Simulation summary

TaMoSe4 [P-6m2]
functional: rev-vdW-DF2
heat of formation: -0.73 eV per atom

NbW2Ge6 [C222]
functional: RPBE
remark: doubtful: it includes the strain energy of another functional's geometry
heat of formation: 0.03 eV per atom

ZrSn3O8 [P2]
functional: DFT (PBEsol)
heat of formation: -2.19 eV per atom

Al3Ga3As4Bi2 [Cm]
functional: PET-OMAD-S+D3(BJ) (machine-learned potential)
heat of formation: -0.12 eV per atom

ScZrH4 [R-3m]
functional: PET-MAD-S 1.6 (machine-learned potential)
heat of formation: -0.69 eV per atom

GeSi4C5 [I-4]
functional: MACE-MPA-0 (machine-learned potential)
heat of formation: -0.14 eV per atom

BiSbSe3 [Cm]
functional: r2SCAN+rVV10
remark: doubtful: it includes the strain energy of another functional's geometry
heat of formation: -0.31 eV per atom

TaHf5 [P-62m]
functional: DFT (PBEsol)
heat of formation: 0.09 eV per atom

Pb8C7Ge [P3m1]
functional: r2SCAN meta-GGA
remark: doubtful: it includes the strain energy of another functional's geometry
heat of formation: 1.30 eV per atom

orthorhombic ruthenium ditelluride
functional: WC
remark: doubtful: it includes the strain energy of another functional's geometry
heat of formation: -0.38 eV per atom
measured: RuTe2 (Pa-3): formation enthalpy -121.1 kJ/mol (powder, 298.15 K, Knudsen effusion mass spectrometry at 860-1030 K)

PbGeCO [P3m1]
functional: MACE-MPA-0 (machine-learned potential)
remark: doubtful: it includes the strain energy of another functional's geometry
heat of formation: -0.13 eV per atom

Li3Sb (lithium antimonide) [Pm-3m]
functional: DFT-LDA
heat of formation: -0.49 eV per atom

MnP-type iron arsenide [Pnma]
functional: DFT (PBEsol)
remark: not the ground state; doubtful
heat of formation: -0.30 eV per atom
measured: formation enthalpy -43.51 kJ/mol (westerveldite, 298.15 K)

TiBiSc2O6 [R3]
functional: LAK
remark: doubtful: it includes the strain energy of another functional's geometry
heat of formation: -3.01 eV per atom

BaSrSi4 [P-3m1]
functional: PET-OMat-S (machine-learned potential)
heat of formation: -0.34 eV per atom

tetragonal strontium titanate
functional: MACE-MPA-0 (machine-learned potential)
heat of formation: -3.30 eV per atom
measured: SrTiO3 (Pm-3m): formation enthalpy -1671 kJ/mol, or -3.463 eV/atom (298 K, Kubaschewski's thermochemical tables)

Sr2CrHfO6 [Fm-3m]
functional: r2SCAN+rVV10
remark: doubtful: it includes the strain energy of another functional's geometry
heat of formation: -3.26 eV per atom

Sn3SiTe8 [P-3m1]
functional: PET-OMat-S (machine-learned potential)
remark: doubtful: it includes the strain energy of another functional's geometry
heat of formation: -0.05 eV per atom

W2MoGe3Si3 [I4mm]
functional: DFT-LDA
remark: doubtful: it includes the strain energy of another functional's geometry
heat of formation: -0.27 eV per atom

K2Y2S3O [Pm]
functional: MACE-MPA-0 (machine-learned potential)
heat of formation: -2.09 eV per atom

ZnCdSc4Se8 [C2]
functional: DFT (PBE)
remark: doubtful: it includes the strain energy of another functional's geometry
heat of formation: -1.19 eV per atom

KScHf2O6 [Amm2]
functional: DFT (PBE)
remark: doubtful: it includes the strain energy of another functional's geometry
heat of formation: -3.05 eV per atom

CaCuH3 [Pm-3m]
functional: DFT-LDA
heat of formation: -0.49 eV per atom

PbZnSSe [Pmm2]
functional: DFT-LDA
remark: doubtful: it includes the strain energy of another functional's geometry
heat of formation: -0.42 eV per atom